When AgAlP2SeS5 (P1) is calculated with PET-MAD-S 1.6+D3(BJ) (machine-learned potential), the bulk modulus is 34 GPa. When Na2TiN2 (P-3m1) (cell parameters taken from Cu2TiN2) is calculated with HISS (remark: doubtful: the result may have an error that comes from the set-up or the analysis), the bulk modulus is 140 GPa. We ran MACE-MPA-0 (machine-learned potential) on Ta3Pt3Cu4 (P3m1) and found that its bulk modulus is 177 GPa. When Sr4Au4AsPBi2 (P3m1) is calculated with PET-MAD-S 1.6 (machine-learned potential), the bulk modulus is 50 GPa. When CoIr5Si3 (I-4m2) is calculated with PET-OMat-S (machine-learned potential), the bulk modulus is 226 GPa. When Na2BaSiSe4 (I-42m) is calculated with PET-OMat-S (machine-learned potential), the bulk modulus is 27 GPa. When Ti5Ir3 (Im-3m) is calculated with PET-OMat-S (machine-learned potential), the bulk modulus is 189 GPa. When Hf2FeCo3 (P63/mmc) is calculated with PET-OMat-S (machine-learned potential), the bulk modulus is 148 GPa. We ran r²SCAN on InAlO3 (R3c) (cell parameters taken from BiAlO3) and found that its bulk modulus is 127 GPa. When Sr5PbSe6 (P-31m) is calculated with r²SCAN, the bulk modulus is 45 GPa. When Ga2BP2As (I-4m2) is calculated with PBEsol, the bulk modulus is 98 GPa. We ran SG4 on CuMgAlSe3 (Cm) and found that its bulk modulus is 63 GPa. When Mg2Cd2ZnSe5 (Cm) is calculated with MACE-MPA-0 (machine-learned potential), the bulk modulus is 45 GPa. We ran MACE-MPA-0+D3(BJ) (machine-learned potential) on HfMnIrGe (F-43m) (cell parameters taken from TiMnIrGe) and found that its bulk modulus is 285 GPa. We ran PET-MAD-S 1.6 (machine-learned potential) on CsHgAlP2 (C2/m) and found that its bulk modulus is 26 GPa. When Ag4CuAuTa2Te8 (I-4m2) is calculated with PET-OMat-S (machine-learned potential), the bulk modulus is 21 GPa. We ran MACE-MPA-0 (machine-learned potential) on Pd6Au5In (P2/m) (cell parameters taken from Pd6Au5Ag) and found that its bulk modulus is 143 GPa. When Be2CuAlTe4 (I-42m) is calculated with PBEsol, the bulk modulus is 59 GPa. When Sr4CdS5 (I4/mmm) is calculated with PET-OMat-S (machine-learned potential), the bulk modulus is 50 GPa. When GaBr2I (C2/m) is calculated with r2SCAN+D3(BJ), the bulk modulus is 18 GPa. We ran PBEsol on Zn3N2 (zinc nitride) (P63/mmc) and found that its bulk modulus is 151 GPa. We ran PET-MAD-S 1.6 (machine-learned potential) on Pb7S6Se (R-3) and found that its bulk modulus is 55 GPa. When Ca2Ni2O5 (P4/mmm) is calculated with PBEsol, the bulk modulus is 153 GPa. When Zr2N2Te (Immm) is calculated with PET-OMat-S (machine-learned potential), the bulk modulus is 104 GPa. When Cd3Zn3S2Se4 (Cm) is calculated with Stillinger-Weber (force field), the bulk modulus is 65 GPa. We ran MACE-MPA-0 (machine-learned potential) on delta-niobium nitride and found that its bulk modulus is 335 GPa. Measurements on it find a bulk modulus of 348 GPa. We ran MACE-MPA-0 (machine-learned potential) on Mn2Fe3Pt5 (P4/mmm) (remark: not the ground state) and found that its bulk modulus is 199 GPa. When Ga5N2P2As (C2221) is calculated with PET-OMat-S+D3(BJ) (machine-learned potential), the bulk modulus is 101 GPa. We ran HSE06 on SrCu (Pm-3m) and found that its bulk modulus is 25 GPa. When NiRu4Al5 (P3m1) is calculated with PET-OMat-S (machine-learned potential), the bulk modulus is 151 GPa. We ran MACE-MPA-0 (machine-learned potential) on RuCo3CuAl3 (P4mm) and found that its bulk modulus is 180 GPa. We ran PET-OMAD-S (machine-learned potential) on LiAlSiS4 (I-4) and found that its bulk modulus is 31 GPa.